{"compound": "ST12 germanium", "method": "GFN1-xTB (tight binding)", "V/N [A^3/atom]": 22, "measured": "volume = 20.45 Å³/atom (diffraction)"}
{"compound": "MgY2O4", "space_group": "Cmce", "method": "vdW-DF3-opt2", "remark": "doubtful", "hole effective mass mh* harmonically averaged over directions [m₀]": 1.783}
{"compound": "beta-plutonium sesquioxide", "method": "TM", "magnetic moment per atom [μB/atom]": 2.0}
{"compound": "Pt4Al5Ge", "space_group": "Cmmm", "method": "PBEsol+SOC", "near-Fermi-level density of states (DOS, window half-width ≈ 0.2 eV) [states/eV per atom]": 0.304}
{"compound": "Ti2MoGe6", "space_group": "C222", "system": "+0.5% biaxial strain in the (001) plane", "method": "r²SCAN", "near-Fermi-level density of states (DOS, window half-width ≈ 0.2 eV) [states/eV per atom]": 0.311, "ΔE vs. the undeformed cell [meV atom⁻¹]": 0.773, "average in-plane stress (σxx + σyy)/2 (tensile > 0) [GPa]": 1.542}
{"compound": "TiP-type HfAs", "space_group": "P63/mmc, No. 194", "system": "(0001) biaxial strain, ε = +2%", "method": "r²SCAN", "reflectivity at 589 nm [%]": 49.44, "refractive index at 589 nm": 2.630, "absorption index k at 589 nm": 2.762, "refractive index at 193 nm": 1.848, "absorption index k at 193 nm": 2.344}
{"compound": "Cr2B", "space_group": "I4/mcm", "system": "+1% biaxial strain in the (001) plane", "method": "r²SCAN", "a-axis lattice constant [angstrom]": 5.160, "lattice constant c [angstrom]": 4.213, "mass density [g/cm^3]": 6.800, "avg. NN distance rNN [angstrom]": 2.164, "shortest B–neighbor distance in the first coordination shell [angstrom]": 2.106, "maximum first-shell bond length around boron [angstrom]": 2.193, "measured": "unstrained Cr2B (CuAl2 type, I4/mcm): a = 5.18, c = 4.32 Å, density = 6.53 g/cm³ (theoretical (X-ray) density)"}
{"compound": "B2PN", "space_group": "Pm, No. 6", "method": "rev-vdW-DF2", "E_form [eV/atom]": -0.3}
{"compound": "AlAsSSe3", "space_group": "P1, No. 1", "system": "+1.6% [010] uniaxial strain", "method": "AM05", "calculated VBM–CBM gap [eV]": 1.1}
{"compound": "In2CaSiO6", "space_group": "Cc, No. 9", "method": "HSE06", "calculated VBM–CBM gap [eV]": 3.7}
{"compound": "TaMo6", "space_group": "R-3m", "method": "PBEsol", "E_form [eV/atom]": -0.1}
{"compound": "SrBa2I6", "space_group": "P-62m, No. 189", "system": "-0.8% [11-20] uniaxial strain", "method": "HSE06", "a-axis lattice constant [angstrom]": 9.171, "lattice constant c [angstrom]": 5.057, "mass density [g/cm^3]": 5.095, "avg. NN distance rNN [angstrom]": 3.526, "shortest Ba–neighbor distance in the first coordination shell [angstrom]": 3.481, "maximum first-shell bond length around barium [angstrom]": 3.767}
{"compound": "ordered Ba3Hf0.5Ti1.5O7", "space_group": "Amm2, No. 38", "method": "MACE-MPA-0+D3(BJ) (machine-learned potential)", "lowest zone-center optical phonon frequency (negative if imaginary) [cm^-1]": -188.5}
{"compound": "ordered CuInTe1.5S0.5", "space_group": "C2, No. 5", "method": "PBEsol", "a-axis lattice constant [angstrom]": 13.44, "length of lattice vector b [angstrom]": 6.001, "lattice constant c [angstrom]": 6.019, "mass density [g/cm^3]": 5.899, "avg. NN distance rNN [angstrom]": 2.445, "β (conventional cell) [deg]": 116.5}
{"compound": "Pb2InLa6", "space_group": "P-62m, No. 189", "method": "PET-OMat-S (machine-learned potential)", "remark": "without LO-TO splitting", "highest Γ-point phonon frequency [cm^-1]": 131}
{"compound": "AuInSe2", "space_group": "R-3m", "method": "LDA", "bulk elastic modulus [GPa]": 86}